Crystal  Space group  Case  Functional  Remark  Result  experiment
Li4OI2  I4/mmm  -  PET-OMAD-S (machine-learned potential)  without LO-TO splitting  highest phonon wavenumber at q = 0 (without LO–TO splitting) 565 cm^-1  -
Cs2BaCd2O4  C2/m  -  r²SCAN+rVV10  doubtful: it includes the strain energy of another functional's geometry  enthalpy of formation -1.7 eV/atom  -
CaSnSSe  Pmm2  -  DFT (PBEsol)  -  shear modulus (VRH average) 27.44 GPa; E_VRH 69.54 GPa; Poisson's ratio (Voigt–Reuss–Hill average) 0.267; isotropic aggregate V_P 4.359 km/s; speed of sound (shear waves, polycrystal) 2.457 km/s; θ_D from the mean sound velocity 279.6 K  -
Zr3O2S  P63/mmc  -  DFT-LDA  -  DOS within ~0.4 eV of E_F 0.509 states/eV per atom  -
InS  R3m  -3.6% (0001) biaxial strain  PET-MAD-S 1.6+D3(BJ) (machine-learned potential)  -  average volume per atom 25 Å³ per atom  unstrained InS (Pnnm): volume 23.29 Å³/atom (diffraction)
half-Heusler ZrNiGe  F-43m  -  r2SCAN meta-GGA  -  enthalpy of formation -0.9 eV/atom  -
YSi2TaO8  I-4m2  -  DFT (PBEsol)  -  enthalpy of formation -3.0 eV/atom  -
famatinite-type Cu3SbSe4  -  -  HSE06 hybrid DFT  -  calculated energy gap 0.0 eV  band gap 0.31 eV
VW3  Fm-3m  -  HSE06 hybrid DFT  -  calculated energy gap 0.0 eV  -
PtCo3Ge2  P4mm  -  rev-vdW-DF2  -  magnetization M 0.4 μB/atom  -
ordered HgGeSb1.5As0.5  C2  -  r²SCAN+rVV10  -  DOS within ~0.2 eV of E_F 0.038 states/eV per atom  -
ScAgTe2  P-4m2  -  HSE06+D3  -  mass density 5.348 g/cc; avg. NN distance r_NN 2.818 Å; unit-cell parameter a 4.575 Å; c-axis lattice parameter 6.052 Å; minimum distance from Ag to any other atom 2.818 Å  -
AlB4N5  R3m  +1% (0001) biaxial strain  r2SCAN meta-GGA  -  average volume per atom 7 Å³ per atom  -
TiNiZnIn  F-43m  -  MACE-MPA-0 (machine-learned potential)  -  average volume per atom 15 Å³ per atom  -
AsSeCl  P3m1  -  rev-vdW-DF2  -  enthalpy of formation -0.5 eV/atom  -
Ti4ZrCu  P4/mmm  -  SevenNet-l3i5 (machine-learned potential)  doubtful: it relaxed to a cell whose proportions differ from the given one's by over 8%  shear modulus (VRH average) 16.23 GPa; E_VRH 46.39 GPa; elastic constant C11 128.4 GPa; elastic constant C12 96.96 GPa; elastic constant C13 106.1 GPa; elastic constant C33 109.1 GPa  -
Zr2CuSb3  P-4m2  -  r²SCAN-L  -  DOS within ~0.2 eV of E_F 0.529 states/eV per atom  -
Ga2NSb  Pmc21  [100] axis strained uniaxially by -2.4%  HSE06 hybrid DFT  -  average volume per atom 19 Å³ per atom  -
KIn4  I4/mmm  -  DFT (PBEsol)  -  DOS within ~0.2 eV of E_F 0.294 states/eV per atom; orientationally averaged unscreened plasma frequency 4.686 eV; basal-plane Drude plasma energy ħω_p 5.349 eV; intraband plasma energy for polarisation parallel to the c axis 2.941 eV; direction-averaged ρλ 22.39 10⁻¹⁶ Ω m²; product of resistivity and electron mean free path in the ab plane 17.44 10⁻¹⁶ Ω m²  -
Si3CGe2  I-4m2  [110] axis strained by -3.6%, remaining dimensions unchanged  GFN1-xTB (tight binding)  without LO-TO splitting  highest phonon wavenumber at q = 0 (without LO–TO splitting) 483 cm^-1  -
Y4Au3Li  P4/mmm  -  HSEsol  -  average volume per atom 23 Å³ per atom  -
CuScTe2  R3m  -  MACE-MPA-0 (machine-learned potential)  -  wavenumber of the lowest-lying optical phonon at the Brillouin zone centre (negative if imaginary) 21.98 cm^-1  -
Hf2CAl  R3m  -  DFT (PBEsol)  -  DOS within ~0.2 eV of E_F 0.299 states/eV per atom; mean Fermi speed 5.241 10⁵ m/s; shear modulus (VRH average) 105.0 GPa; E_VRH 252.6 GPa; elastic constant C11 296.0 GPa; elastic constant C12 72.27 GPa  -
TaHfSi2P2  P4mm  -  HSE06 hybrid DFT  doubtful: it includes the strain energy of another functional's geometry  enthalpy of formation -0.8 eV/atom  -
Ti2SnS2Se4  P3m1  fixed Hf2SnS2Se4 cell  r²SCAN+D3(BJ)  -  calculated direct gap E_g,dir 0.363 eV  -
RbLiCdS2  I-4m2  -  r2SCAN meta-GGA  -  m_h* (harmonic average over directions) 0.891 m0  -
MgP2O6  P-31m  -  r2SCAN meta-GGA  -  calculated energy gap 7.1 eV  -
triclinic Mg2V2O7  -  -  r2SCAN meta-GGA  -  wavenumber of the lowest-lying optical phonon at the Brillouin zone centre (negative if imaginary) 68.68 cm^-1; mean high-frequency relative permittivity 3.760; orientationally averaged refractive index in the long-wavelength limit 1.939  -
SrMgAuAg  R3m  -  DFT (PBEsol)  without LO-TO splitting  highest phonon wavenumber at q = 0 (without LO–TO splitting) 263 cm^-1  -
Cs2Sr2PBi  P4mm  (100) plane strained biaxially by +3%, remaining dimensions unchanged  r2SCAN meta-GGA  -  avg. NN distance r_NN 3.444 Å; smallest first-neighbour distance of cesium 3.858 Å; maximum distance from Cs to its first-shell neighbors 4.835 Å  -
Sb2Ga3BP6  Pmm2  -  r2SCAN meta-GGA  -  enthalpy of formation 0.0 eV/atom  -
BaNb2O6  C2/m  -  HSE06 hybrid DFT  -  average volume per atom 16 Å³ per atom  BaNb2O6 (P21/c): volume 13.86 Å³/atom (diffraction)